Calculated properties

At the rVV10 level, Mg6TeS5 in Cm shows an electron band mass of 0.24 m₀.

According to SevenNet-l3i5 (machine-learned potential), Ag2BeO4Ti in I-42m, tetragonal (remark: without LO-TO splitting) has a maximum zone-center phonon frequency (no LO-TO splitting) of 695 cm^-1.

At the DFT-PBEsol level, lanthanum(III) oxide in R-3c, rhombohedral shows a shear modulus (VRH average) of 41.58 GPa, an isotropic Young's modulus in the Voigt–Reuss–Hill (VRH) scheme of 110.4 GPa, an elastic tensor component C11 of 215.4 GPa, an elastic tensor component C12 of 124.1 GPa and an elastic tensor component C13 of 69.89 GPa.

According to SevenNet-l3i5+D3(BJ) (machine-learned potential), rhombohedral sulphur in R-3, rhombohedral (at 0.5 GPa) (remark: doubtful: it relaxed to a cell whose proportions differ from the given one's by over 8%) has a softest optical mode frequency at q = 0 (negative if unstable) of 62.49 cm^-1.

According to WC, beta-SrSi2 in I41/amd has a theoretical band gap Eg of 0.00 eV. As measured, SrSi2 (P4332) has a band gap of 0.04 eV (polycrystal, electrical transport).

According to hybrid DFT (HSE06), ordered Al0.125In0.75Ga0.125N in P3m1, trigonal has a theoretical minimum direct band gap of 1.089 eV.

According to DFT (LDA), ordered Sr0.5Ca0.5F in R-3m, rhombohedral has a cell volume per atom of 21.4 Å³/atom.

At the SG4 level, SrMg2Se3 in Immm (remark: without LO-TO splitting) shows a maximum zone-center phonon frequency (no LO-TO splitting) of 249 cm^-1.

According to DFT (r2SCAN), ordered BaGa0.5Al0.5 in R3m, rhombohedral ((0001)-plane biaxial strain: +1.5%) has a cell volume per atom of 41.7 Å³/atom.

According to HISS, Al2Ni3Y in Cmmm, orthorhombic has an electronic density of states near the Fermi level (within about 0.2 eV) of 0.503 states/eV per atom.

According to mBEEF, Al6AsP3Sb2 in P3m1, trigonal (uniaxial [0001] strain of +1%) has a ΔE vs. the undeformed cell of 1.066 meV/atom and a stress along the uniaxial loading direction (positive for tension) of 1.468 GPa.

According to r2SCAN-L, Ga2PdPtTi2 in P-6m2, hexagonal (at 16 GPa) has a theoretical band gap Eg of 0.00 eV.

At the DFT (r2SCAN) level, B4Ta2V in Immm, orthorhombic shows an electronic density of states near the Fermi level (within about 0.2 eV) of 0.335 states/eV per atom.

At the MACE-MPA-0 (machine-learned potential) level, MgOZr3 in Pm-3m, cubic shows a bulk modulus B of 117 GPa.

At the DFT-PBEsol level, ordered MnIn0.5Ga0.5 in P4/mmm, tetragonal (constrained to the Ti2InGa lattice) shows a net spin moment of 1.46 μB/atom.

At the hybrid DFT (HSE06) level, CoRuSc2 in P4/mmm, tetragonal shows an electronic density of states near the Fermi level (within about 0.2 eV) of 0.380 states/eV per atom, an average Fermi velocity of 6.541 10⁵ m/s, a shear modulus (VRH average) of 78.50 GPa, an isotropic Young's modulus in the Voigt–Reuss–Hill (VRH) scheme of 198.7 GPa, an elastic tensor component C11 of 274.8 GPa and an elastic tensor component C12 of 71.48 GPa.